With r²SCAN, we obtain for Y4NiRh3 (Pm, #6) a net magnetization of 0.00 μ_B/atom.
Calculations on CaCu5-type YNi5 (face: (0 0 1), rich: Ni) with r²SCAN yield a minimum surface energy among (001) terminations at the Ni-rich end of the chemical potential range of 1.85 J/m^2 and a (001) work function (most stable termination, Ni-rich limit) of 2.38 eV.
Calculations on the (001) surface of TiCo2B4 (Immm) (no spin) with r²SCAN yield a vacuum work function of 5.06 eV.
With r2SCAN+rVV10, we obtain for thallium tetrafluoroaluminate (P4/mbm, #127) an E_form of -3.29 eV per atom.
With G0W0 with spin-orbit coupling, we obtain for Cd7Zn8SnSe8S8 (P1, #1) a computed band-gap energy of 1.48 eV.
With r2SCAN+rVV10, we obtain for the (110) zircon scandium vanadate surface (atoms: as cut, against: InP) a semi-local DFT ionization potential (IP) of 8.04 eV and a semi-local DFT electron affinity (EA) of 5.03 eV.
With r²SCAN, we obtain for Y2NiInGe5 (Amm2, #38) a net magnetization of 0.00 μ_B/atom.
Calculations on the (130) Pr2Sn3Bi surface (Cmmm, #65) with r²SCAN yield a vacuum work function of 4.20 eV.
Calculations on Sc2AsS (Pnma, #62) with r²SCAN yield a density ρ of 4.15 g cm⁻³, a signed distance to the hull of all other phases (positive above) of 53 meV atom⁻¹, an E_coh per atom of 5.30 eV per atom and a Fermi-level density of states of 0.40 per eV per atom.
With r²SCAN, we obtain for Nb6RhPd (Pm-3) a net magnetization of 0.00 μ_B/atom.
With r²SCAN, we obtain for CaAl4 (I4/mmm) a density ρ of 2.34 g cm⁻³, a signed distance to the hull of all other phases (positive above) of 0 meV atom⁻¹, an E_coh per atom of 3.51 eV per atom and a Fermi-level density of states of 0.28 per eV per atom. Experiment gives CaAl4 (phase not stated) a density of 2.33 g/cm³ (X-ray density).
Calculations on a Co(Sn) center in MgIn2SnAs4 (I-42m, #121) with the study of a defect (r2SCAN+rVV10, against HSE06's band edges) yield a defect formation energy E_f (EF at midgap, most favorable chemical potentials) of 2.54 eV.
With r²SCAN, we obtain for V3CrIr4 (P4/mmm, #123) a bulk modulus B0 of 276 GPa.
With r²SCAN, we obtain for Bi8Te3 (R-3m, #166) an energy cost of the most favourable interchange of two atoms of different species of 0.14 eV.
Calculations on MgNi2O4 (I4_1/amd, #141) with r2SCAN+U+rVV10 yield a largest local moment of 0.97 μ_B, a saturation magnetization of 0.34 T and an energy change from FM to the most stable non-FM ordering of 4 meV per magnetic atom.
Calculations on SiTeS (P2_1/c, #14) with HSE06 with spin-orbit coupling yield a computed band-gap energy of 2.63 eV.
With r²SCAN, we obtain for the (221) FeCoPt2 surface (P4/mmm, #123) a γ_surf of 2.27 J/m^2.
Calculations on La11Y12SbO24(O2)12 (Cm, #8) with r²SCAN yield a mean atomic volume of 14.1 Å^3/atom.
With HSE06, we obtain for Tl3AsSe3 (R3m) a computed direct band gap of 1.27 eV and a computed band gap including spin-orbit coupling of 1.17 eV. In experiments on Tl3AsSe3 (R3m), the band gap is 1.3 eV.
With HSE06+D3, we obtain for Cu2Ga2SeS3 (C2) a net magnetization of 0.00 μ_B/atom.
Calculations on the (331) Heusler Ni2HfAl surface (spin-unpolarized) with GGA-PBEsol yield a γ_surf of 2.20 J/m^2.
Calculations on the (10-10) TiMoN2 surface (P6_3/mmc, #194) with r²SCAN yield a γ_surf of 2.10 J/m^2.
With HSE06, we obtain for barium aluminate (Pnma, #62) a computed direct band gap of 4.41 eV and a computed band gap including spin-orbit coupling of 4.41 eV. Experimentally, BaAl2O4 (P63) has an optical gap of 6.5 eV (roughly, at 10 K, by ultraviolet excitation spectroscopy, on a powder).
Calculations on the (010) CsLaCdS3 surface (Cmcm, #63) with r²SCAN yield a VBM depth below vacuum of 3.70 eV.
Calculations on chalcopyrite MgSiP2 (I-42d) with HSE06 yield a computed band-gap energy of 2.00 eV. In the lab, MgSiP2 (I-42d) shows a band gap of 2.34 eV (chalcopyrite, UV-vis-NIR transmittance).
With r²SCAN, we obtain for the (100) Zr5N2 surface (C2/c, #15) (remark: on the first side of (100), nearest to Zr) a DFT-r2SCAN reaction barrier for H2O dissociation from the adsorbed molecular precursor of 0.07 eV and a DFT-r2SCAN transition-state energy for bond cleavage in H2O of -1.137 eV.
With r²SCAN, we obtain for Gd3Zn11 (Immm, #71) a computed band-gap energy of 0.00 eV.
With HSE06 (on a learned potential's structures, which DFT didn't relax again where its forces were small, with any size correction from that potential's own relaxations, and in HSE06's lattice), we obtain for Y3InN2 (P6_3/mmc, #194) a copper interstitial migration energy along the most favorable pathway (HSE06) of 0.762 eV.
With r2SCAN0, we obtain for Ba7Sr8Mg(O2)16 (P1, #1) a computed band-gap energy of 6.16 eV.
Calculations on the (101) surface of BaAg2Ge2 (I4/mmm) with r²SCAN yield a γ_surf of 0.79 J/m^2.
Calculations on half-Heusler LuPdBi (F-43m, #216) with r2SCAN+rVV10 yield a bulk modulus B0 of 96 GPa.
Calculations on the (112) surface of Ag16InGa15Se24S8 (P1) with r²SCAN yield a γ_surf of 0.51 J/m^2.